Calculated properties

Crystal	Space group	Case	Functional	Remark	Atomic volume [Å3/atom]	measured
TaScSr$_{2}$O$_{6}$	C2/c	-	PBEsol	-	12.9	-
zinc-blende ZnTe	-	-	revPBE+D3(BJ)	-	27.6	volume 28.22 Å³/atom (diffraction)
InAg$_{2}$	P6$_{3}$/mmc	-	PBE	-	19.7	-
AuLiSe	P6$_{3}$/mmc	-	PBEsol	-	19.4	-
Ag$_{2}$Mg	P6$_{3}$/mmc	-	PET-OMAD-S (machine-learned potential)	-	18.7	-
PtRu$_{3}$	Pmm2	-	r2SCAN	-	13.9	-
Li$_{8}$SnO$_{6}$ (octalithium stannate)	R$\bar{3}$	-	SevenNet-0+D3(BJ) (machine-learned potential)	-	8.6	volume 8.77 Å³/atom (diffraction)
argutite (germanium oxide)	-	at 12 GPa	TPSS	-	9.3	GeO2 (P42/mnm) at ambient pressure: volume 9.21 Å³/atom (diffraction)
Ca3H2I4	I4/mmm	at 1.5 GPa	PBE	-	36.4	-
Sn$_{2}$SSe$_{3}$	P3m1	-	PBE+D3(BJ)	-	24.8	-
ScTaO$_{4}$ (scandium orthotantalate)	P2$_{1}$/c	-	SevenNet-l3i5 (machine-learned potential)	-	12.2	-
B2 RuTi	Pm$\bar{3}$m	-	LAK	-	15.0	volume 14.42 Å³/atom (diffraction)
In2AlGaO6	R3	-	MACE-MPA-0 (machine-learned potential)	-	11.0	-
Pb$_{2}$OSe	P$\bar{4}$m2	-	rVV10	-	25.0	-
InK$_{2}$BO$_{4}$	F$\bar{4}$3m	-	PET-MAD-S 1.6 (machine-learned potential)	-	15.8	-
θ-Al2O3	C2/m	-0.5% uniaxial strain along [010]	PBEsol	-	9.4	unstrained Al2O3 (C2/m): volume 9.37 Å³/atom (diffraction)
Sn$_{2}$Ni$_{2}$ZrHf	R3m	+2% uniaxial strain along [0001]	PBE	-	19.4	-
scheelite RbO$_{4}$I	-	-	MACE-MPA-0 (machine-learned potential)	-	21.1	volume 19.04 Å³/atom (diffraction)
zinc-blende aluminium arsenide	F$\bar{4}$3m	+2.4% uniaxial strain along [001]	CHGNet 0.3.0 (machine-learned potential)	-	23.6	unstrained AlAs (F-43m): volume 22.67 Å³/atom (diffraction)
4H-zinc(II) sulfide	-	started as P63mc (form 1)	r2SCAN	-	19.6	volume 19.81 Å³/atom (4-layer polytype, diffraction)
Co$_{4}$ZnMnO$_{8}$	F$\bar{4}$3m	-	PBE+U	-	9.9	-
Al2PAs	P3m1	-2.4% uniaxial strain along [0001]	GFN1-xTB (tight binding)	-	21.2	-
CaF2-type In$_{2}$Au	-	-	PBE	-	25.0	volume 22.91 Å³/atom (diffraction)
orthorhombic barium titanium oxide	-	-	SevenNet-0 (machine-learned potential)	-	13.6	volume 12.87 Å³/atom (diffraction)
Ge2In2STe4	Cm	-	SevenNet-l3i5 (machine-learned potential)	-	30.3	-
AlFeLa$_{2}$O$_{6}$	I4/m	-	MACE-MPA-0 (machine-learned potential)	-	11.8	-
CuRh2O4	Fd-3m	-	PBEsol	-	11.0	CuRh2O4 (I41/amd): volume 10.76 Å³/atom (295 K, diffraction)
Pb$_{2}$ZrTiO$_{6}$ (lead zirconate titanate 50/50)	P4/mmm	-	WC	-	13.3	-
Si$_{3}$CSn$_{2}$	P3m1	-	PET-OMat-S (machine-learned potential)	-	21.3	-
SnO	Pmn21	+1% uniaxial strain along [001]	PBEsol+D3(BJ)	doubtful: it relaxed to a cell whose proportions differ from the given one's by over 8%	16.4	unstrained SnO (P4/nmm): volume 17.48 Å³/atom (diffraction)
TaZrC$_{2}$	P4/mmm	-	optB86b-vdW	-	11.9	-
SrZrZn4Sb4	P2/m	-	MACE-MPA-0 (machine-learned potential)	doubtful: it relaxed to a cell whose proportions differ from the given one's by over 8%	25.1	-